Calculated properties

According to WC, wurtzite BP (P63mc) ([0001] axis strained uniaxially by +3%) has a calculated lowest direct bandgap of 2.590 eV. As measured, BP (F-43m) has a smallest direct gap of 4.25 eV (film, photo- and electroreflectance).
According to r2SCAN, InAlO3 (R3m) (-2.4% biaxial strain in the (0001) plane) has a calculated lowest direct bandgap of 3.480 eV.
According to GW (G₀W₀@PBE), rhombohedral B2PSb (R3m) (+3% biaxial strain in (0001), no Poisson relaxation) has a calculated lowest direct bandgap of 1.730 eV.
At the HSE06@PBE level, rhombohedral TlYS2 (R-3m) (constrained to the KYS2 lattice) shows a calculated lowest direct bandgap of 3.037 eV.
According to PW91, cubic BAs has a calculated lowest direct bandgap of 3.297 eV. Experiment gives BAs (F-43m) a smallest direct gap of 4.12 eV (zinc blende, 300 K, spectroscopic ellipsometry).
At the PBE level, trigonal SrMg2N2 (P-3m1) (+1.6% biaxial strain in (0001), no Poisson relaxation) shows a calculated lowest direct bandgap of 1.292 eV.
According to B3LYP, cubic Na2S (P = 8 GPa) has a calculated lowest direct bandgap of 4.734 eV.
According to optB88-vdW, AlBNP (P3m1) has a calculated lowest direct bandgap of 1.504 eV.
At the PBE0 level, rock-salt PbTe (Fm-3m) shows a calculated lowest direct bandgap of 1.420 eV. Experiment gives PbTe (Fm-3m) a smallest direct gap of 0.32 eV (rocksalt, 300 K, direct).
At the GW (G₀W₀@PBE) level, rock-salt SrS (+3.6% strain along [111], no Poisson relaxation) shows a calculated lowest direct bandgap of 4.425 eV. As measured, unstrained SrS (NaCl structure, Fm-3m) has a smallest direct gap of 4.83 eV (2 K, at X).
At the PBEsol level, rhombohedral Ca2PI (R-3m) shows a calculated lowest direct bandgap of 1.755 eV.
According to RPBE, B3 ZnO (+4.5% (111) biaxial strain) has a calculated lowest direct bandgap of 0.470 eV. In the lab, unstrained ZnO (zinc blende, F-43m) shows a band gap of 3.27 eV.